With DFT (r2SCAN), we obtain for alpha-copper(I) gallium oxide (under biaxial strain of -0.5% in the (10-10) plane) (remark: without LO-TO splitting) a highest Γ-point phonon frequency of 736 cm^-1. Experiment gives unstrained CuGaO2 (rhombohedral delafossite, R-3m) a highest zone-centre phonon of 729 cm⁻¹ (Raman spectroscopy).
Calculations on GaMnSi (I4/mmm, tetragonal) with DFT (PBEsol) (remark: without LO-TO splitting) yield a highest Γ-point phonon frequency of 462 cm^-1.
With DFT (r2SCAN), we obtain for GaAl3P2Sb2 (R3m) (+3.6% shear strain between [11-20] and [1-100]) (remark: without LO-TO splitting) a highest Γ-point phonon frequency of 435 cm^-1.
With DFT (PBEsol), we obtain for CuCeOTe (P4/nmm, tetragonal) (remark: without LO-TO splitting) a highest Γ-point phonon frequency of 401 cm^-1.
Calculations on BaPdSn2 (R-3m) with DFT (PBEsol) (remark: without LO-TO splitting) yield a highest Γ-point phonon frequency of 162 cm^-1.
With DFT (r2SCAN), we obtain for AgBiF4 (I41/amd) (+2.4% biaxial strain in the (001) plane) (remark: without LO-TO splitting) a highest Γ-point phonon frequency of 415 cm^-1.
With rev-vdW-DF2, we obtain for PbAlTe₃ (P-31m, trigonal) (remark: without LO-TO splitting) a highest Γ-point phonon frequency of 228 cm^-1.
Calculations on ScAgPdIn (I-4m2) (on the lattice of ScIrPdIn) with hybrid DFT (HSE06) (remark: without LO-TO splitting) yield a highest Γ-point phonon frequency of 254 cm^-1.
Calculations on hexagonal diamond elemental silicon (P6₃/mmc, hexagonal) (under biaxial strain of -2% in the (11-20) plane) with DFT (LDA) (remark: without LO-TO splitting) yield a highest Γ-point phonon frequency of 520 cm^-1. In experiments on unstrained Si (4-layer polytype, P63/mmc), the highest zone-centre phonon is 516 cm⁻¹ (powder, Raman at room temperature).
With DFT (PBEsol), we obtain for ordered Cd₀.₅Mg₀.₅S₀.₅Se₀.₅ (R3m, rhombohedral) (remark: without LO-TO splitting) a highest Γ-point phonon frequency of 357 cm^-1.
With DFT (r2SCAN), we obtain for Ge7Si3 (R3m) (remark: without LO-TO splitting) a highest Γ-point phonon frequency of 473 cm^-1.
With hybrid DFT (HSE06), we obtain for Ga2Al3N3P2 (R3m) (remark: without LO-TO splitting) a highest Γ-point phonon frequency of 750 cm^-1.
Calculations on Sn₃Ge₈Pb (P3m1, trigonal) (-2.25% biaxial strain in (11-20), no Poisson relaxation) with GFN1-xTB (tight binding) (remark: without LO-TO splitting) yield a highest Γ-point phonon frequency of 257 cm^-1.
Calculations on ScLa₃S₆ (P3m1, trigonal) with DFT (PBEsol) (remark: without LO-TO splitting) yield a highest Γ-point phonon frequency of 342 cm^-1.
Calculations on MgZn2S2Se (I-4m2) (+2.25% shear strain between [110] and [001]) with DFT (PBEsol) (remark: without LO-TO splitting) yield a highest Γ-point phonon frequency of 363 cm^-1.
With DFT (r2SCAN), we obtain for WBa₂O₅ (Pnma, orthorhombic) (uniaxial strain ∥ [001]: +1%) (remark: without LO-TO splitting) a highest Γ-point phonon frequency of 841 cm^-1.
Calculations on Sr2PdPt (R3m) with DFT (r2SCAN) (remark: without LO-TO splitting) yield a highest Γ-point phonon frequency of 192 cm^-1.
Calculations on CsCl-type InRh (Pm-3m, cubic) (under biaxial strain of -2% in the (001) plane) with hybrid DFT (HSE06) (remark: without LO-TO splitting) yield a highest Γ-point phonon frequency of 180 cm^-1.
Calculations on InSc₂YN₄ (I-4m2, tetragonal) with DFT (PBEsol) (remark: without LO-TO splitting) yield a highest Γ-point phonon frequency of 510 cm^-1.
Calculations on Au₆PdCd (I4/mmm, tetragonal) (under an applied pressure of 4 GPa) with DFT (r2SCAN) (remark: without LO-TO splitting) yield a highest Γ-point phonon frequency of 167 cm^-1.
With PET-MAD-S 1.6 (machine-learned potential), we obtain for AuCuAl (Ama2) (remark: without LO-TO splitting) a highest Γ-point phonon frequency of 266 cm^-1.
With MACE-MPA-0 (machine-learned potential), we obtain for SnAl₄Sb (P4/mmm, tetragonal) (remark: without LO-TO splitting) a highest Γ-point phonon frequency of 247 cm^-1.
With hybrid DFT (HSE06), we obtain for Cd₂MgSeSTe (Cm, monoclinic) (under biaxial strain of +2% in the (001) plane) (remark: without LO-TO splitting) a highest Γ-point phonon frequency of 317 cm^-1.
With DFT (r2SCAN), we obtain for NbHfSi₂C₄ (P3m1, trigonal) (remark: without LO-TO splitting) a highest Γ-point phonon frequency of 817 cm^-1.